Simulation summary

Ge5STe4 [Cm] by PET-MAD-S 1.6 (machine-learned potential) -> volume 26.7 Å^3/atom
orthorhombic ZnS [Cmc2<sub>1</sub>, No. 36] by Stillinger-Weber (force field) -> volume 19.7 Å^3/atom; vs experiment: ZnS (10-layer polytype, P63mc): volume 19.76 Å³/atom (diffraction)
monoclinic ordered TiSi<sub>0.5</sub>Ge<sub>0.5</sub> [C2/m, No. 12] by GGA-PBE -> volume 15.5 Å^3/atom
monoclinic MoReS<sub>4</sub> [Cm, No. 8] by PBE+D3(BJ) -> volume 17.0 Å^3/atom
Zr3Ru3V2Si [P-6] by r²SCAN -> volume 16.4 Å^3/atom
tetragonal Li<sub>4</sub>PH [I4<sub>1</sub>/a, No. 88] by GGA-PBEsol -> volume 14.0 Å^3/atom
rhombohedral YSc<sub>2</sub>AlO<sub>6</sub> [R3, No. 146] by r²SCAN+rVV10 -> volume 11.4 Å^3/atom
rhombohedral Sr<sub>2</sub>CaGa<sub>3</sub>Ge<sub>3</sub>H<sub>3</sub> [R3, No. 146] by SevenNet-0+D3(BJ) (machine-learned potential) -> volume 18.1 Å^3/atom